Simulation summary

calcium pernitride in I4/mmm, No. 139; DFT (r2SCAN); density 2.980 g/cm³; ⟨dNN⟩ 1.614 Å; cell parameter a 3.572 Å; c-axis lattice parameter 5.947 Å; average distance from the Ca site to its 10 nearest neighbors 2.551 Å [observed: a = 3.575, c = 5.984 Å (298 K, powder X-ray diffraction)]
PdSrO3 in P6_322, No. 182; DFT (r2SCAN); density 5.287 g/cm³; ⟨dNN⟩ 2.117 Å; cell parameter a 5.712 Å; c-axis lattice parameter 5.380 Å; average distance from the Sr site to its 6 nearest neighbors 2.523 Å